Simulation summary

Crystal & Symmetry & System & Method & Result & experimental value \\
\hline
orthorhombic BeZn8As6 & Pmma, orthorhombic & - & DFT-r2SCAN & cell volume per atom 19.8 Å³ per atom & - \\
PdBi2 & P4/mmm & - & r2SCAN+rVV10 & cell volume per atom 26.2 Å³ per atom & PdBi2 (I4/mmm): volume 24.46 Å³/atom (diffraction) \\
Nb4Ni8Zn3Al & Pm-3m & - & r2SCAN, with independent particles & imaginary part of the film's refractive index at 365 nm 3.51; index of refraction of the film at 365 nm 3.49 & - \\
orthorhombic NH4GaSiO4 & Pna2_1, orthorhombic & - & G₀W₀@r2SCAN (with r2SCAN's spin-orbit coupling added) & calculated lowest direct G₀W₀ quasiparticle gap including SOC 7.51 eV; calculated G0W0+SOC direct–fundamental gap difference 0.02 eV & - \\
tetragonal PdCu3 & I4/mmm, tetragonal & spin-orbit: if heavy & DFT-r2SCAN & r2SCAN resistivity of a square wire of width 8 nm at 300 K, including any spin-orbit correction 17.4 μΩ-cm & - \\
orthorhombic ZnGaNOF6 & Pnma, orthorhombic & (110) slab & r2SCAN+rVV10 & surface energy per unit area 0.58 J/m2 & - \\
Y3Ni2Be2Si4 & Immm & spin-orbit: if heavy & anisotropic Eliashberg theory in r2SCAN & T_c (anisotropic Eliashberg, r2SCAN, any SOC correction included) 0.0 K & - \\
tetragonal Cu4SiS5 & I-4, tetragonal & - & r2SCAN, for the best-conducting or the mean polarisation & energy ħω_pl of the lowest plasma resonance (highest-conductivity or mean polarisation) 1.66 eV & - \\